Al5P3As2 (space group Imm2), (100) surface, 5.9 Å film / HSE06@PBE / theoretical energy band gap 0.98 eV
PtCs2C2 (space group P-3m1) / r2SCAN / theoretical energy band gap 1.39 eV
HfSnS4 (space group Pc), (010) surface, 12.6 Å film / PBE0@PBE / theoretical energy band gap 2.13 eV
wurtzite lithium chloride, (10-10) slab, 6.8 Å thin film / HSE06 / theoretical energy band gap 7.10 eV [experiment: bulk LiCl (phase not stated): band gap 9.4 eV (minimum gap)]
gamma-TaNO, (100) slab, 18.6 Å thin film / HSE06@PBE / theoretical energy band gap 3.64 eV [experiment: bulk TaNO (C2/m): band gap 2.03 eV (powder, optical)]
CdI2-type FeBr2 (space group P-3m1), sheet, 5 layers / PBE / theoretical energy band gap 0.00 eV
zinc silicon nitride (space group P3m1), (11-20) slab, 9.1 Å thin film / HSE06@PBE / theoretical energy band gap 2.52 eV
Zn2Ge2As3P (space group C2) / BLYP / theoretical energy band gap 0.00 eV
GeSiN2O (space group P2_1) / GW (G0W0@PBE) / theoretical energy band gap 5.95 eV
HfSiO4 (space group P63mc) / revTPSS / theoretical energy band gap 5.19 eV [experiment: HfSiO4 (amorphous): band gap 6.0 eV]
Sb2Se2Te (space group R3m), isolated sheet, 2-layer stack / HSE03 / theoretical energy band gap 0.47 eV
Cd2MgZnSe4 (space group Pm) / PBEsol / theoretical energy band gap 1.06 eV